[PBE] TiCoPtAl (Pmmm, no. 47), -1.6% biaxial strain in the (001) plane: lattice constant a = 3.315 Å, b = 3.967 Å, c-axis length = 4.224 Å, density = 9.830 g/cm^3, nearest-neighbor distance averaged over all atoms = 2.585 Å, shortest Ti–neighbor distance in the first coordination shell = 2.585 Å
[PBEsol] Ba₂SnPbO₆ (P4/mmm, no. 123): E_f = -2.06 eV/atom
[PET-MAD-S 1.6 (machine-learned potential)] BaCa₂F₆ (P3̄m1, no. 164) (remark: without LO-TO splitting): highest-frequency Γ mode without LO–TO splitting = 384 cm-1
[rev-vdW-DF2] wurtzite InN (P63mc): cell volume per atom = 16.2 Å³/atom; vs expt.: volume 15.39 Å³/atom (diffraction)
[PBE] 4H-ZnS (P63mc), +3.6% biaxial strain in the (0001) plane: theoretical Eg^dir = 1.712 eV; vs expt.: unstrained ZnS (4H, P63mc): band gap 3.85 eV
[PBEsol] Pb2HfTiO6 (Pmm2): softest optical mode frequency at q = 0 (negative if unstable) = -35.40 cm-1
[PBEsol] PtMn₃ (Pm3̄m, no. 221), on the lattice of PtNi3: total magnetic moment per atom = 0.42 μ_B/atom
[LDA] Pt₅ZnAs (P4/mmm, no. 123): theoretical band gap Eg = 0.00 eV
[HSE06@PBE] CaZnF4 (P4/mmm): theoretical band gap Eg = 6.30 eV
[PBEsol] wurtzite CdTe (P6₃mc, no. 186): cell volume per atom = 33.9 Å³/atom; vs expt.: CdTe (F-43m): volume 34.01 Å³/atom (diffraction)
[Stillinger-Weber (force field)] Cd₃TeS₂ (Cmc2₁, no. 36), +1.2% uniaxial strain along [100]: energy relative to the unstrained structure = 1.014 meV/atom, tension-positive uniaxial stress = 0.983 GPa
[rev-vdW-DF2] WMoSe4 (P-3m1), +1.5% biaxial strain in the (0001) plane: out-of-plane strain normal to (0001) = -0.694 %
[PET-MAD-S 1.6+D3(BJ) (machine-learned potential)] NaCuSe (P4/nmm, no. 129), +1.6% biaxial strain in the (110) plane: softest optical mode frequency at q = 0 (negative if unstable) = 63.59 cm-1
[r²SCAN] Al₃As₂P (P3m1, no. 156): polycrystalline shear modulus in the Voigt-Reuss-Hill approximation = 47.41 GPa, VRH Young's modulus = 119.0 GPa, C11 = 153.2 GPa, C12 = 49.77 GPa, C13 = 39.93 GPa
[PET-OMAD-S (machine-learned potential)] ordered Hf₀.₆Zr₀.₂Ti₀.₂N (Imm2, no. 44), +4.5% shear strain between [010] and [100]: energy relative to the unstrained structure = 7.296 meV/atom, shear stress component = 4.691 GPa
[PBE] ReSeTe, 2D form: nearest-neighbor distance averaged over all atoms = 2.591 Å, separation of the outermost nuclei along the surface normal = 3.198 Å, lattice constant a = 3.583 Å, mean distance between the rhenium site and the 6 closest atoms = 2.616 Å